Calculated properties

| crystal | space group | system | theory | result | lab value |
|---|---|---|---|---|---|
| CdFr2Se2 | Ibam | point defect Ga_Cd, site fraction 1/6 | HSE06 | calculated widest band gap in the vicinity of the Fermi level 1.996 eV; calculated highest occupied to lowest unoccupied eigenvalue gap 0.000 eV | - |
| Al6As3P2Sb | Pmm2 | - | HSEsol | calculated widest band gap in the vicinity of the Fermi level 1.425 eV; calculated highest occupied to lowest unoccupied eigenvalue gap 1.425 eV | - |
| bridgmanite (MgSiO3) | Pnma | C substituting for O (4-fold site), 1 in 24 | HSE06 | calculated widest band gap in the vicinity of the Fermi level 3.128 eV; calculated highest occupied to lowest unoccupied eigenvalue gap 3.128 eV; net μ_spin per cell 2 μ_B; highest spin moment of any atom 1.028 μ_B | undoped MgSiO3 (enstatite, Pbca): band gap = 8.8 eV (300 K, normal-incidence specular reflectance) |
| chalcopyrite CuGaSe2 | - | point defect B_Ga, site fraction 1/10 | PBE0 | calculated widest band gap in the vicinity of the Fermi level 2.242 eV; calculated highest occupied to lowest unoccupied eigenvalue gap 2.242 eV | undoped CuGaSe2 (chalcopyrite, I-42d): band gap = 1.7 eV (298 K) |
| Cd2S3Zn | P63mc | - | HSE06 | calculated widest band gap in the vicinity of the Fermi level 2.369 eV; calculated highest occupied to lowest unoccupied eigenvalue gap 2.369 eV | - |
| CuFeI4 | C2 | Cd substituting for Fe, 1 in 6 | HSE06 | calculated widest band gap in the vicinity of the Fermi level 1.367 eV; net μ_spin per cell 4 μ_B; highest spin moment of any atom 3.814 μ_B | - |
| Ge2Si5 | I-4m2 | - | HSE06 | calculated widest band gap in the vicinity of the Fermi level 0.985 eV; calculated highest occupied to lowest unoccupied eigenvalue gap 0.985 eV | - |
| Ga4O7Sr | C2/c | - | PBE0 | calculated widest band gap in the vicinity of the Fermi level 5.096 eV; calculated highest occupied to lowest unoccupied eigenvalue gap 5.096 eV | - |
| Sr2CaNAs | Imma | Bi substituting for As, 1 in 8 | HSE12s | calculated widest band gap in the vicinity of the Fermi level 1.060 eV; calculated highest occupied to lowest unoccupied eigenvalue gap 1.060 eV | - |
| Cd4Mg2S3Se3 | P3m1 | point defect Se_i (q = 0), 36-atom simulation cell | PBEsol | calculated widest band gap in the vicinity of the Fermi level 0.269 eV; calculated highest occupied to lowest unoccupied eigenvalue gap 0.269 eV | - |
| Gd2O7Sn2 | Fd-3m | point defect Se_O (next to 4 Gd), site fraction 1/28 | RS-DDH | calculated widest band gap in the vicinity of the Fermi level 4.070 eV; calculated highest occupied to lowest unoccupied eigenvalue gap 4.070 eV; net μ_spin per cell 56 μ_B; highest spin moment of any atom 6.925 μ_B | undoped Gd2O7Sn2 (Fd-3m): band gap = 4.9 eV (experimental value quoted from Pei et al.) |
| ordered InP0.4As0.6 | F222 | - | HSE06 | calculated widest band gap in the vicinity of the Fermi level 0.710 eV; calculated highest occupied to lowest unoccupied eigenvalue gap 0.710 eV | InP0.4As0.6 (alloy, F-43m): band gap = 0.79 eV (film, 77 K, photoluminescence) |